{"formula": "AlInCu₂Se₃S", "sg": "P1", "xc": "hybrid DFT (HSE06)", "calculated lowest direct bandgap [eV]": 1.635}
{"formula": "ZrGe₂C₃", "sg": "Imm2", "case": "using the ZrSi₂C₃ cell parameters", "xc": "hybrid DFT (HSE06)", "calculated lowest direct bandgap [eV]": 1.352}
{"formula": "Cd2ZnTe3", "sg": "P3m1", "case": "-0.5% biaxial strain in the (0001) plane", "xc": "B3LYP", "calculated lowest direct bandgap [eV]": 1.737}
{"formula": "SnAlTe₃", "sg": "P3̄1m", "case": "using the AlGeTe₃ cell parameters", "xc": "hybrid DFT (HSE06)", "calculated lowest direct bandgap [eV]": 1.092}
{"formula": "rock-salt strontium monoxide", "case": "+1% [110] uniaxial strain", "xc": "hybrid DFT (HSE06)", "calculated lowest direct bandgap [eV]": 4.864, "experiment": "unstrained SrO (NaCl type, Fm-3m): smallest direct gap = 5.79 eV (single crystal, 2 K, direct gap at X point)"}
{"formula": "Cd3HgZn2Se6", "sg": "P3m1", "xc": "LC-ωPBE", "calculated lowest direct bandgap [eV]": 5.747}
{"formula": "GaCuSTe", "sg": "I2₁2₁2₁", "xc": "hybrid DFT (HSE06)", "calculated lowest direct bandgap [eV]": 1.392, "orientationally averaged effective hole mass (harmonic average) [mₑ]": 0.277}
{"formula": "CuInSe₂", "sg": "R3̄m", "case": "using the YCuSe₂ cell parameters", "xc": "hybrid DFT (HSE06)", "calculated lowest direct bandgap [eV]": 0.978, "experiment": "unstrained CuInSe2 (chalcopyrite, I-42d): band gap = 1.04 eV"}
{"formula": "Al₂BP₃", "sg": "P3m1", "case": "at 4.5 GPa", "xc": "PBE0", "calculated lowest direct bandgap [eV]": 2.941}
{"formula": "AlTlPAs", "sg": "P4̄m2", "xc": "DFT (r2SCAN)", "calculated lowest direct bandgap [eV]": 0.558}
{"formula": "weberite-type TaLa₃O₇", "case": "-0.5% [100] uniaxial strain", "xc": "RS-DDH", "calculated lowest direct bandgap [eV]": 5.681, "experiment": "unstrained TaLa3O7 (orthorhombic weberite, Cmcm): band gap = 4.6 eV"}
{"formula": "InSc₃N₄", "sg": "P4/mmm", "case": "+0.5% [001] uniaxial strain", "xc": "TASK", "calculated lowest direct bandgap [eV]": 1.186}
{"formula": "Hf₂GeS₄Se₂", "sg": "Cm", "case": "-1% [010] uniaxial strain", "xc": "HSE06+D3(BJ)", "calculated lowest direct bandgap [eV]": 1.166, "strain energy [meV atom⁻¹]": 0.957, "uniaxial stress (tension positive) [GPa]": -1.409}
{"formula": "2H-WSe2", "sg": "P63/mmc", "case": "+2.25% biaxial strain in the (0001) plane", "xc": "r2SCAN+D3(BJ)", "calculated lowest direct bandgap [eV]": 1.347, "experiment": "WSe2 (P63/mmc): smallest direct gap = 1.69 eV (as the energy of the A exciton, extrapolated to 0 K, by reflectance contrast spectroscopy, on a flake 20 nm thick)"}
{"formula": "Al₃GaAs₃Sb", "sg": "P3m1", "xc": "B3PW91", "calculated lowest direct bandgap [eV]": 1.278}
{"formula": "Pb4SSe2Te", "sg": "R3m", "case": "+3% biaxial strain in the (11-20) plane", "xc": "hybrid DFT (HSE06)", "calculated lowest direct bandgap [eV]": 1.180, "strain energy [meV atom⁻¹]": 10.48, "mean in-plane stress σ∥ (positive = tensile) [GPa]": 1.706}
{"formula": "sodium yttrium tetrafluoride", "sg": "P4/mmm", "xc": "evGW0@PBEsol", "calculated lowest direct bandgap [eV]": 11.23}
{"formula": "ZnBeO₂", "sg": "I4̄2d", "case": "+1.5% equibiaxial strain in (100), other strain components zero", "xc": "hybrid DFT (HSE06)", "calculated lowest direct bandgap [eV]": 4.455}
{"formula": "Cd₂Zn₂SeTe₃", "sg": "Amm2", "xc": "hybrid DFT (HSE06)", "calculated lowest direct bandgap [eV]": 1.377}
{"formula": "BeSr₃N₂O", "sg": "P4/mmm", "case": "using the Ca₃BeN₂O cell parameters", "xc": "DD-r2SCANH", "calculated lowest direct bandgap [eV]": 2.728}
{"formula": "platinum disulphide", "sg": "P6₃mc", "case": "using the SnS₂ cell parameters", "xc": "rev-vdW-DF2", "calculated lowest direct bandgap [eV]": 1.103}
{"formula": "ZnBeSe₂", "sg": "P4̄m2", "case": "+2% strain along the [001] axis, no transverse cell relaxation", "xc": "hybrid DFT (HSE06)", "calculated lowest direct bandgap [eV]": 3.377}
{"formula": "disodium pentasulfide", "sg": "C2/m", "xc": "hybrid DFT (HSE06)", "calculated lowest direct bandgap [eV]": 2.240, "orientationally averaged effective hole mass (harmonic average) [mₑ]": 0.521}
{"formula": "SrV2O6", "sg": "C2/m", "case": "+2.4% biaxial strain in the (010) plane, other dimensions held", "xc": "mTASK", "calculated lowest direct bandgap [eV]": 3.611}